At the MACE-MPA-0 (machine-learned potential) level, Ge3Sn3Si2 (Cm, no. 8) shows a V/N of 26.5 A^3/atom.
At the rev-vdW-DF2 level, Pt2Zr2Se5Te3 (P3m1, no. 156) (+2.4% isotropic strain within the (0001) plane) shows a V/N of 25.4 A^3/atom.
At the GGA-PBEsol level, In3NAs2 (P3m1, no. 156) shows a V/N of 23.6 A^3/atom.
According to GGA-PBEsol, AgPt6Zr (P4/mmm, no. 123) (+2.4% isotropic strain within the (001) plane) has a V/N of 15.9 A^3/atom.
At the GGA-PBEsol level, HfTe (I4_1md, no. 109) shows a V/N of 22.8 A^3/atom.
According to MACE-MPA-0 (machine-learned potential), ZnLi3Sc4 (P4/mmm, no. 123) has a V/N of 20.5 A^3/atom.
At the PET-OMAD-S (machine-learned potential) level, Ga5Sb2AsS3 (Pmm2, no. 25) shows a V/N of 25.5 A^3/atom.
At the GGA-PBEsol level, BeSe2 (Pnnm) shows a V/N of 17.2 A^3/atom.
According to CHGNet 0.3.0 (machine-learned potential), HfGe2 (Cmcm) (+1% uniaxial strain along [001]) has a V/N of 18.2 A^3/atom. When unstrained HfGe2 (Cmcm) is measured, the volume is 18.03 Å³/atom (diffraction).
According to GGA-PBEsol, Pd4FeTa (Cmmm, no. 65) has a V/N of 14.4 A^3/atom.
At the GGA-PBEsol level, AgMn2 (I4/mmm, no. 139) (remark: not the ground state) shows a V/N of 14.3 A^3/atom.
At the r2SCAN meta-GGA level, orthorhombic potassium metaaluminate (-1.6% isotropic strain within the (001) plane) shows a V/N of 14.0 A^3/atom. Experiment gives unstrained KAlO2 (Pbca) a volume of 14.35 Å³/atom (diffraction).
At the HSE06 hybrid DFT level, Sc2S3 (Fddd) (+0.8% uniaxial strain along [001]) shows a V/N of 21.4 A^3/atom.
According to GGA-PBEsol, CdMgSn4Pb2Te8 (Fmmm, no. 69) has a V/N of 30.5 A^3/atom.
At the SevenNet-0 (machine-learned potential) level, GaMnPdBa (R3m, no. 160) shows a V/N of 25.0 A^3/atom.
At the DFT-LDA level, WTa2Ge2 (P4/mbm, no. 127) shows a V/N of 15.5 A^3/atom.
According to MACE-MPA-0+D3(BJ) (machine-learned potential), Bi2In4Se9 (P-1, no. 2) has a V/N of 26.2 A^3/atom.
According to r2SCAN-L, CsCl-type TiNi has a V/N of 13.5 A^3/atom. When TiNi (P21/m) is measured, the volume is 13.69 Å³/atom (diffraction).
According to HSE06+D3, Bi3ScSb2Te9 (P3m1, no. 156) has a V/N of 33.0 A^3/atom.
According to GGA-PBEsol, Ti3SnC2Se2 (P3m1, no. 156) (P = 6 GPa) has a V/N of 14.1 A^3/atom.
According to GGA-PBEsol, SrAg2GeS2Se2 (P21212) has a V/N of 23.4 A^3/atom.
At the GGA-PBEsol level, Ru2As3P (Pm, no. 6) (+2.4% isotropic strain within the (001) plane) shows a V/N of 16.6 A^3/atom.
According to PET-OMat-S (machine-learned potential), LiCa2AgCl6 (R3) (at 0.5 GPa) has a V/N of 24.8 A^3/atom.
According to GGA-PBEsol, Ba2SbTaO6 (C2/m, no. 12) has a V/N of 15.1 A^3/atom.